DFT results

At the r²SCAN+rVV10 level, Be2 Cl6 Cu1 (C2/c) shows an enthalpy of formation of -1.36 eV atom⁻¹. According to DFT-r2SCAN, TiNi9Al2 (P4/mmm) has an average Bader volume of Ti of 8.7 Å^3, an average Bader volume of Ni of 12.7 Å^3 and an average Bader volume of Al of 5.1 Å^3. At the DFT-r2SCAN level, Ca2 Ir1 Si2 (C2/m) shows a modulus of rigidity (G) of 52.3 GPa, a modulus of elasticity in tension of 127 GPa, a Poisson ratio (ν) of 0.21, a ρ of 5.33 g/cm3, a K of 69.3 GPa and a universal elastic anisotropy index of 0.66. According to DFT-r2SCAN, Ag12 Al6 Ga1 (R-3) has a ratio of absorption cross-section to particle volume for a small sphere suspended in water at wavelengths of 400 to 700 nm of 15 μm²/μm³ and a ratio of absorption cross-section to particle volume for a small sphere suspended in water at wavelengths of 700 to 1350 nm of 2.9 μm²/μm³. According to DFT-r2SCAN, Ag1 Au4 Ba1 Mg2 (R-3m) has a V/N of 22.5 Å3/atom. At the DFT-r2SCAN level, Ga1 Nb1 S2 (P-6m2) shows an enthalpy of formation of -0.91 eV atom⁻¹. According to DFT-r2SCAN, Ga1 Ge1 Pt2 Sr1 (P4/nmm) has a Fermi-level density of states of 0.42 per eV per atom. Experimentally, MnS2 (Pa-3) has a band gap of 2.0 eV (approximate value quoted from Zhou et al.). At the DFT-HSE06 level, MnS2 (P63mc) shows a calculated E_gap of 0.72 eV.